orthorhombic TiSi2O6 [C222], under uniaxial strain of -0.8% in the [010] direction | HSEsol | calculated band gap: 5.9 eV
Cu6SnMoS8 [Pm], +1% biaxial strain in the (001) plane | DFT-PBEsol (remark: doubtful: the gap is so narrow that the bands may be crossed or inverted) | calculated band gap: 0.1 eV
tetragonal AlVO4 [I-4m2], +1% biaxial (100) strain at constant perpendicular cell length | DFT-PBE | hole mass (harmonic mean over directions): 2.033 m_e | energy relative to the unstrained cell: 2.183 meV/atom | mean in-plane stress, positive in tension: 3.763 GPa
trigonal CSi11 [P3m1] | GFN1-xTB (tight binding) | volume: 20 Å³/atom
AlB2-type YB2 [P6/mmm] | DFT (LDA) | density of states within about 0.2 eV of the Fermi level: 0.329 states/eV per atom | mean Fermi velocity: 5.995 10⁵ m/s
MnFePtNi9 [Amm2], +4.5% uniaxial strain along [100] | DFT-PBEsol | longest distance from Ni to its first shell of neighbours: 2.571 Å
spinel CdAl2O4 [Fd-3m], +1.6% strain along [001], no Poisson relaxation | HSE06@PBE | calculated smallest direct gap: 4.303 eV
trigonal Ga2NAs [P3m1], in the Ga2NP lattice | PW91 | density of states within about 0.2 eV of the Fermi level: 0.122 states/eV per atom
1T-ZrTe2 [P-3m1] | DFT (LDA) | density of states at the Fermi level: 0.363 states/eV per atom | mean Fermi velocity: 5.360 10⁵ m/s
hexagonal B6N5P [P-62m], at a pressure of 3 GPa | HSE06@PBE | calculated smallest direct gap: 1.463 eV
Mo2TiNbN4 [Pmmm] | AM05 | volume: 10 Å³/atom
InAl [R-3m] | DFT (LDA) (remark: doubtful: it relaxed to a cell whose proportions differ from the given one's by over 8%) | volume: 21 Å³/atom
monoclinic YSc2Al3N6 [C2/m], +2% biaxial (001) strain at constant perpendicular cell length | DFT (r2SCAN) | calculated smallest direct gap: 2.321 eV
orthorhombic AgCu5Sb2 [Amm2], +1% biaxial strain parallel to (001) | DFT-PBE | volume: 16 Å³/atom
Sn5Se2Te3 [R-3m] | PET-OMat-S (machine-learned potential) | bulk modulus: 40 GPa
ZnCu2P2 [I4/mmm], on the lattice of LiCu2P2 | TPSS | calculated band gap: 0.0 eV
zincblende InSb, under uniaxial strain of +0.5% in the [001] direction | DFT-PBE | density: 5.370 g/cm³ | mean distance to the nearest neighbour: 2.875 Å | shortest distance from In to its first shell of neighbours: 2.875 Å | longest distance from In to its first shell of neighbours: 2.875 Å | mean transverse strain: -0.176 % [measured: unstrained InSb (F-43m): density = 5.77 g/cm³ (300 K)]
triclinic Ga3Al3AsP5 [P1], at a pressure of 2 GPa | DFT (LDA) | calculated smallest direct gap: 1.500 eV
rhombohedral MgZn2O3 [R3], at a pressure of 15 GPa | SevenNet-0 (machine-learned potential) | volume: 11 Å³/atom
Zr2Ag [Cmcm] | EAM (force field) (remark: doubtful: it relaxed to a cell whose proportions differ from the given one's by over 8%) | volume: 21 Å³/atom [measured: Zr2Ag (I4/mmm): volume = 21.08 Å³/atom (diffraction)]
rhombohedral Sn2Zr2CGe3 [R3m] | PET-OMat-S (machine-learned potential) | formation energy: 0.2 eV/atom
orthorhombic CsCuBr3 [C2221] | PBE0 | calculated band gap: 1.2 eV [measured: band gap = 1.8 eV (orthorhombic, face-sharing octahedral dimers, powder, 300 K, diffuse reflectance UV-Vis)]
tetragonal Ti2PtZn [P4/mmm] | DFT-PBEsol | formation energy: -0.5 eV/atom
tetragonal Zn3SSe2 [I-4m2], under uniaxial strain of -2% in the [001] direction | MACE-MPA-0 (machine-learned potential) | energy relative to the unstrained cell: 1.234 meV/atom | uniaxial stress, positive in tension: -0.855 GPa
hexagonal ReFeAs [P-62m], at a pressure of 2.5 GPa | DFT-PBEsol | density of states within about 0.2 eV of the Fermi level: 0.720 states/eV per atom | spin polarisation near the Fermi level: 22.43 % | largest spin moment on one atom: 0.326 μB
monoclinic PtPdNi2Si4 [Pm], +1.6% biaxial (001) strain at constant perpendicular cell length | DFT (LDA) | density of states within about 0.2 eV of the Fermi level: 0.256 states/eV per atom | energy relative to the unstrained cell: 8.725 meV/atom | mean in-plane stress, positive in tension: 6.322 GPa
orthorhombic ordered GeSe0.5Te0.5 [Pmn21] | r2SCAN+rVV10 | formation energy: -0.1 eV/atom
rhombohedral Bi3SbTe6 [R3m], -1% biaxial strain parallel to (0001) | r2SCAN+D3(BJ) | strain normal to the (0001) plane: 1.155 %
24R-SiC, sheared by +4.5% between the [1-100] and [0001] axes | DFT-PBE | energy relative to the unstrained cell: 10.62 meV/atom | shear stress: 7.159 GPa
tetragonal Ta2Co [I4/mcm] | DFT-PBE | volume: 16 Å³/atom [measured: volume = 15.49 Å³/atom (diffraction)]
monoclinic SbSe2 [C2/c] | hybrid DFT (HSE06) (remark: doubtful: the step to a band edge, which was taken from another method's bands, may not hold here) | calculated smallest direct gap: 0.730 eV
monoclinic ordered Ca0.5Ba0.5Hf0.5Zr0.5O3 [Pm], +3% strain along [100], no Poisson relaxation | HSE06@PBE | calculated band gap: 5.4 eV